Computed values

ordered Cd0.5Mg0.5Te [No. 156] by PBEsol → elastic constant C33 62.98 GPa, elastic constant C44 10.39 GPa, Poisson's ratio (Hill average) 0.357, longitudinal speed of sound in a polycrystal 3.385 km/s, transverse speed of sound in a polycrystal 1.596 km/s, elastic Debye temperature 165.4 K
hcp Al [No. 194] by r2SCAN+rVV10 → elastic Debye temperature 439.3 K; vs expt.: Al (Fm-3m): Debye temperature = 398 K (representative value)
ZrHf4CN4 [No. 160], uniaxial [1-100] strain of -1.2% by PET-OMat-S (machine-learned potential) → energy relative to the unstrained cell 1.857 meV/atom, uniaxial stress, positive in tension -4.144 GPa
B2 AgSc by PBEsol → density 6.572 g/cm³, mean distance to the nearest neighbour 2.927 Å, lattice constant a 3.380 Å, mean distance from the Sc site to its 8 nearest neighbours 2.927 Å; vs expt.: a = 3.412 Å (experimental lattice constant quoted from earlier work)
RhRu7 [No. 38], under +1.2% shear between [001] and [100] by r2SCAN → mean distance to the nearest neighbour 2.633 Å, shortest distance from Rh to its first shell of neighbours 2.661 Å, longest distance from Rh to its first shell of neighbours 2.734 Å
WZ AlAs, -3% (10-10) biaxial strain by MS2 → volume 22.1 Å³/atom; vs expt.: unstrained AlAs (F-43m): volume = 22.67 Å³/atom (diffraction)
HfTi3Si4 [Pm], +1.5% biaxial strain in the (001) plane by r2SCAN → longest distance from Ti to its first shell of neighbours 2.817 Å, strain normal to the (001) plane -1.211 %
GeSi2N4 [No. 11], uniaxial [001] strain of +0.5% by HSE06@PBE → computed smallest direct gap 5.104 eV
PbSnSTe [No. 160] by rev-vdW-DF2 → computed smallest direct gap 0.176 eV
L12-ordered AuFe3 by MACE-MPA-0 (machine-learned potential) (remark: without LO-TO splitting) → highest zone-center phonon frequency 218 cm-1
MgZn3O4 [P3m1] by PBEsol → volume 11.9 Å³/atom
Ba2BiTaO6 [Fm-3m], on the lattice of Pb2BiTaO6 by LDA → hole mass (harmonic mean over directions) 0.351 m_e